ScInN2 in P4/mmm; PET-OMat-S (machine-learned potential); shear modulus (VRH average) 111.0 GPa; modulus of elasticity (Hill average) 275.5 GPa; second-order elastic constant C$_{11}$ 357.1 GPa; second-order elastic constant C$_{12}$ 66.30 GPa; second-order elastic constant C$_{13}$ 119.6 GPa; second-order elastic constant C$_{33}$ 271.1 GPa
WSSe, sheet, +1.5% biaxial strain in its plane; WC; theoretical band-gap energy 1.59 eV
Ni$_{2}$ReO$_{6}$ in P4$_{2}$/mnm; PBE+U; net spin moment 0.33 Bohr magnetons per atom
RuPt$_{2}$Ni in P4/mmm, -3.6% uniaxial strain along [110], other dimensions held; GGA-PBE; lowest optical-branch frequency at the BZ center (negative for an imaginary mode) 111.2 cm-1
W$_{3}$MoO$_{12}$ in Pmm2, -0.8% biaxial strain in the (001) plane; PET-MAD-S 1.6 (machine-learned potential); mean atomic volume 13.9 Å3/atom
ruthenium(IV) sulfide in Pnnm; r²SCAN+D3(BJ); energy difference ΔE vs. the pyrite-type (Pa-3) polymorph 37.91 meV atom⁻¹
Al$_{2}$NP in P3m1, at 10 GPa; GGA-PBE; lattice parameter a 3.405 Å; cell parameter along the c axis 11.27 Å; density 2.902 g/cm^3; ⟨d$_{NN}$⟩ 2.016 Å; shortest center-to-vertex distance in the N coordination polyhedron 1.860 Å; longest center-to-vertex distance in the N coordination polyhedron 2.015 Å
BaInAlO4 in R3m; GGA-PBE; theoretical smallest direct gap 2.208 eV
TlAuAs$_{2}$ in P4/mmm; GGA-PBEsol; mean density of states in a window of roughly ±0.2 eV centred on E$_{F}$ 0.397 states/eV per atom; average v$_{F}$ 8.059 10⁵ m/s
CdRh$_{2}$O$_{4}$ spinel, on the lattice of ZnRh2O4; GGA-PBE; ⟨d$_{NN}$⟩ 2.032 Å; average Cd-site bond length (4 nearest neighbors) 2.121 Å
SnSiO$_{4}$ in Cc; HSE06@PBE; theoretical smallest direct gap 5.100 eV
BaTiO$_{2}$S in P4/mmm, at 2.5 GPa; MACE-MPA-0+D3(BJ) (machine-learned potential); mean atomic volume 15.7 Å3/atom
Au$_{7}$Ag in Pmmm, -0.75% uniaxial strain along [001]; r2SCAN meta-GGA; theoretical band-gap energy 0.00 eV
Ga$_{5}$P$_{3}$As$_{2}$ in R3m, -0.5% uniaxial strain along [0001]; CHGNet 0.3.0 (machine-learned potential); mean atomic volume 21.8 Å3/atom
gallium monophosphide in R-3m; GFN1-xTB (tight binding); mean atomic volume 23.6 Å3/atom; vs experimental value: GaP (F-43m): volume 20.24 Å³/atom (diffraction)
zinc-blende ZnS in F-43m; r2SCAN meta-GGA; ΔE relative to R3m -1.06 meV atom⁻¹
NiPtGeSi in Pm; BLYP (remark: doubtful: it includes the strain energy of another functional's geometry); E$_{form}$ -0.31 eV per atom
fluorite-type Al$_{2}$Cu, started as Fm-3m; GGA-PBEsol; mean atomic volume 15.7 Å3/atom; vs experimental value: Al2Cu (I4/mcm): volume 14.96 Å³/atom (diffraction)
CaCoNiP$_{2}$ in I-4m2; optB86b-vdW; net spin moment 0.14 Bohr magnetons per atom
VNBr in Cmmm, at 6 GPa; GGA-PBE; mean atomic volume 14.5 Å3/atom
GaBN$_{2}$ in P3m1; HSE06 hybrid DFT; theoretical smallest direct gap 4.787 eV
Zr3Ti2O10 in I4/mmm, at 3 GPa; MACE-MPA-0 (machine-learned potential); mean atomic volume 10.5 Å3/atom
Al4PAs3 in Cm, -2.25% biaxial strain in the (001) plane; GGA-PBEsol; static dielectric constant ε$_{0}$ 11.2
Mo$_{2}$S$_{3}$Te in P3m1, +1.5% uniaxial strain along [0001]; PBE+D3(BJ); mean atomic volume 19.0 Å3/atom
NbSeTe in P-6m2, P-6m2 order with 5% unlike pairs; PBE+D3(BJ); density 7.109 g/cm^3; ⟨d$_{NN}$⟩ 2.675 Å; lattice parameter a 3.523 Å; cell parameter along the c axis 26.04 Å
InGaTe$_{2}$ in R3m; PBE+D3(BJ); density 5.650 g/cm^3; ⟨d$_{NN}$⟩ 2.696 Å; lattice parameter a 4.196 Å; cell parameter along the c axis 25.43 Å; average Te-site bond length (3 nearest neighbors) 2.774 Å
Ag in Fm-3m; DFT-LDA; mean density of states in a window of roughly ±0.2 eV centred on E$_{F}$ 0.251 states/eV per atom; average v$_{F}$ 14.69 10⁵ m/s; shear modulus (VRH average) 36.89 GPa; modulus of elasticity (Hill average) 101.5 GPa; second-order elastic constant C$_{11}$ 158.4 GPa; second-order elastic constant C$_{12}$ 125.4 GPa; vs experimental value: shear modulus 30 GPa (bulk), Young's modulus 83 GPa (bulk reference value), C11 122.2 GPa (fcc, single crystal, 298 K), C12 89.7 GPa (single crystal, 293 K, isothermal)
FeCo$_{2}$Pd in Pmm2; GGA-PBE (remark: doubtful: it includes the strain energy of another functional's geometry); E$_{form}$ 0.09 eV per atom
alpha-aluminium; GGA-PBE; mean density of states in a window of roughly ±0.2 eV centred on E$_{F}$ 0.387 states/eV per atom; average v$_{F}$ 14.97 10⁵ m/s; shear modulus (VRH average) 32.96 GPa; modulus of elasticity (Hill average) 86.80 GPa; E − E$_{hcp}$ -35.92 meV atom⁻¹; ν$_{H}$ 0.317; vs experimental value: shear modulus 25 GPa, Young's modulus 70 GPa (thin rod), Poisson's ratio 0.33 (cast)
indium monoantimonide in Pmmn, -2.25% uniaxial strain along [100]; LAK; mean density of states in a window of roughly ±0.2 eV centred on E$_{F}$ 0.362 states/eV per atom
LiVO$_{2}$ in P4/mmm; CHGNet 0.3.0 (machine-learned potential) (remark: not the ground state); compression modulus 142 GPa
TiWO5 in I4mm; DFT-LDA (remark: doubtful: it includes the strain energy of another functional's geometry); E$_{form}$ -2.68 eV per atom